RhMo₂S₂Se₄ (space group P3m1) / MN15-L / density of states N(E) averaged over approximately EF ± 0.2 eV: 0.273 states/eV per atom
RhFe₄Cr (space group F4̄3m), (001) plane strained biaxially by +1.5% / PBEsol (remark: doubtful) / strain energy per atom: 5.516 meV atom⁻¹ / mean in-plane normal stress in the tension-positive convention: 5.042 GPa
VMnSe₃ (space group P2₁/m), (001) plane strained biaxially by +2.25% / LDA / density of states N(E) averaged over approximately EF ± 0.2 eV: 0.757 states/eV per atom / largest atomic spin magnetic moment: 3.353 Bohr magnetons
Ba3MgFe2O9 (space group P-3m1) / PET-OMat-S (machine-learned potential) / minimum optical phonon frequency ω_min at the Γ point (imaginary modes negative): 78.19 cm⁻¹
PtFeSb₆ (space group C2/m) / PET-OMat-S (machine-learned potential) / volume: 25 Å³/atom
LaSeF (space group P6₃/mmc), (0001) plane strained biaxially by +1% / PBEsol / strain perpendicular to the (0001) plane: -0.816 %
Hg₃BeTe₄ (space group I4̄2m) / PBE0 / calculated lowest direct band-gap energy E_dir: 1.389 eV
GaCuHf (space group P6̄2m) / AM05 / formation energy per atom: -0.4 eV atom⁻¹
GaZnLa (space group Imma) / PBEsol / volume: 20 Å³/atom
V₂NbTiN₄ (space group P4/mmm), +2% (110) biaxial strain, out-of-plane dimension fixed / PBEsol / density of states N(E) averaged over approximately EF ± 0.2 eV: 0.735 states/eV per atom / strain energy per atom: 17.01 meV atom⁻¹ / mean in-plane normal stress in the tension-positive convention: 14.22 GPa
Al₂Au₂Ba (space group C2/m), under 0.5 GPa / r2SCAN / density of states N(E) averaged over approximately EF ± 0.2 eV: 0.579 states/eV per atom / H − H(P4/nmm): 64.48 meV atom⁻¹
In₂AuNi₂Pd (space group Cmmm) / vdW-DF-C09 / density of states N(E) averaged over approximately EF ± 0.2 eV: 0.614 states/eV per atom
CeAu6Si2 (space group P4/mmm) / PBEsol / volume: 18 Å³/atom
MoTa₇ (space group I4/mmm), (001) plane strained biaxially by +1% / PBEsol (remark: doubtful) / strain energy per atom: 3.044 meV atom⁻¹
y-Y₂Si₂O₇, (001) plane strained biaxially by -2% / PBEsol / volume: 12 Å³/atom [measured: unstrained Y2Si2O7 (P21/m): volume = 12.79 Å³/atom (diffraction)]
Nb₃VC₂N₂ (space group P3m1) / HSE06 / volume: 10 Å³/atom
NiGe (space group P6₃/mmc) / r2SCAN / volume: 14 Å³/atom [measured: NiGe (Pnma): volume = 13.40 Å³/atom (diffraction)]
MnAl6 (space group Cmcm), -2.4% uniaxial strain along [010], other dimensions held / PBEsol / density of states N(E) averaged over approximately EF ± 0.4 eV: 0.319 states/eV per atom / strain energy per atom: 5.969 meV atom⁻¹ / uniaxial tensile stress (negative in compression): -5.484 GPa
Co₆Hf₂B (space group Fm3̄m) / TPSS / density of states N(E) averaged over approximately EF ± 0.2 eV: 0.440 states/eV per atom / DOS spin polarization near EF: -53.67 % / largest atomic spin magnetic moment: 0.567 Bohr magnetons
TiSn3SSe7 (space group P3m1), -1.5% biaxial strain in the (0001) plane / LAK / calculated lowest direct band-gap energy E_dir: 0.550 eV
Zn2SnSSe2 (space group Imm2) / LAK (remark: doubtful: it includes the strain energy of another functional's geometry) / formation energy per atom: -0.4 eV atom⁻¹
AuPdCo6In4 (space group P3m1) / r2SCAN / volume: 15 Å³/atom
Ag₂Au (space group Immm) / PBEsol / density of states N(E) averaged over approximately EF ± 0.2 eV: 0.258 states/eV per atom / Fermi velocity averaged over the Fermi surface: 11.90 10⁵ m/s / shear modulus (VRH average): 35.37 GPa / aggregate Young's modulus Y (VRH): 97.72 GPa / VRH Poisson's ratio: 0.381 / longitudinal wave speed cL in a polycrystal: 3.673 km/s
AlPtSr₂ (space group R3m) / TPSS / calculated bandgap energy: 0.0 eV
Pt₄Fe₃Si (space group I4/mmm) / PET-OMat-S (machine-learned potential) / volume: 14 Å³/atom
CuAg₃Co₃Ir (space group P4̄m2) / OFR2 (remark: doubtful: it includes the strain energy of another functional's geometry) / formation energy per atom: 0.4 eV atom⁻¹
Si4H8N2S2 (space group C2/c) / DD-r2SCANH / calculated lowest direct band-gap energy E_dir: 6.272 eV
FeLaMg₂Ba (space group P4/mmm), P4/mmm-ordered / PBEsol / density of states N(E) averaged over approximately EF ± 0.4 eV: 0.894 states/eV per atom
Cr5B3 (space group I4/mcm), +1.12% shear strain between [001] and [100] / LDA / density of states N(E) averaged over approximately EF ± 0.4 eV: 0.826 states/eV per atom
double perovskite UZnBa₂O₆ / HSE06 (remark: doubtful) / directional harmonic mean hole mass ⟨1/mh*⟩⁻¹: 1.181 mₑ
KLiTlAs (space group R3m), on the lattice of KLiTlSb / PBEsol+D3(BJ) / calculated lowest direct band-gap energy E_dir: 0.967 eV
Ba3Bi2As4 (space group C2/c) / PBEsol / average distance from the As site to its first coordination shell: 2.804 angstrom